Simulation summary

HSE run on ZnAlAsSe (I212121) finished: formation energy = -0.71 eV per atom
r²SCAN run on CdTi4N3 (P63/mmc) finished: phonon-limited resistivity at 300 K = 47.6 μΩ cm
r²SCAN+rVV10 run on In31TcTe16Se32 (Cm), (11-1) facet finished: surface energy = 0.44 J/m²
r²SCAN run on V2Pd3 (I4/mmm) finished: formation energy = -0.26 eV per atom
HSE run on cubic BAs (F-43m) finished: calculated least direct gap = 4.11 eV, calculated band gap with spin-orbit coupling = 1.75 eV; vs observed: smallest direct gap = 4.12 eV (298 K, ellipsometry), band gap = 1.82 eV (zincblende)
r²SCAN+rVV10 run on Sm3ThAs4 (Cmmm) (remark: 4f moments left out) finished: magnetic moment = 0.00 μB per atom
r²SCAN run on ScMoB2 (Amm2) finished: volume = 11.4 Å³ per atom
r²SCAN run on TlTi8Nb8Sb7O48 (P1), (110) facet finished: surface energy = 0.87 J/m²
r²SCAN run on TiPd3In (P4/mmm) finished: shear modulus = 39 GPa, Young's modulus = 109 GPa
r²SCAN+rVV10 run on Sb2TeS2 (Pnma) finished: calculated band gap = 0.92 eV
r²SCAN run on Cr4Al (I4/mmm), (001) facet, slab: large finished: adsorption energy of H by r2SCAN = -0.60 eV, adsorption energy of OH by r2SCAN = -1.347 eV, adsorption energy of H less that of OH by r2SCAN = 0.75 eV
r²SCAN+U (on a learned potential's structures, which DFT didn't relax again where its forces were small, with any size correction from that potential's own relaxations) run on 12R-Rb2LiFeF6 finished: migration barrier for F by vacancies along the easiest path = 0.866 eV
RPBE run on Sr16Ge7O28(CO4) (P1), compare: mixture finished: volume in RPBE = 15.74 Å³ per atom, formation energy in RPBE = -2.304 eV per atom
r²SCAN+rVV10 run on Y2NiGa (P21/m) finished: bulk modulus = 72 GPa
GGA-PBEsol run on BaCu2O2 (I41/amd) finished: bulk modulus = 77 GPa
r²SCAN+rVV10 run on Sr5Bi3 (P63/mcm) finished: elongation of the equilibrium shape = 1, flatness of the equilibrium shape = 1.174, share of the equilibrium shape on its main form of face = 28 %, mean surface energy of the equilibrium shape = 0.67 J/m², formation energy of a 5 nm particle = -0.899 eV per atom, sphericity of the equilibrium shape = 0.96
HSE run on Zn2Sn2SbP3 (C2) finished: calculated least direct gap = 1.05 eV, calculated band gap with spin-orbit coupling = 0.99 eV
HSE06+D3 run on ordered W0.125Mo0.875F6 (Im-3m) finished: volume = 18.4 Å³ per atom
r²SCAN run on calcium stannate (CaSnO3) (Pnma), (100) facet finished: surface energy = 1.49 J/m²
r²SCAN run on Ti2FeRu2Rh3B2 (Pbam) (remark: the magnetic order is undecided) finished: magnetic moment = 0.45 μB per atom; vs observed: Ti2FeRu2Rh3B2 (P4/mbm): saturation moment per atom = 0.22 μB (5 K, at 7 T)
r²SCAN run on Zr2Zn (I4/mmm), (105) facet finished: surface energy = 1.76 J/m²
r²SCAN run on divanadium carbide (V2C) (Pbcn) finished: volume = 10.8 Å³ per atom; vs observed: volume = 10.99 Å³/atom (diffraction)
r²SCAN run on Ti2Te (Pnma) finished: formation energy = -0.53 eV per atom
r²SCAN run on Ta3B2 (P4/mbm), carbon in an interstitial position finished: binding energy of one added C atom = -1.57 eV, volume that one added C atom takes up = 8.5 Å³, change of the cell's net moment with one C atom added = 0.00 μB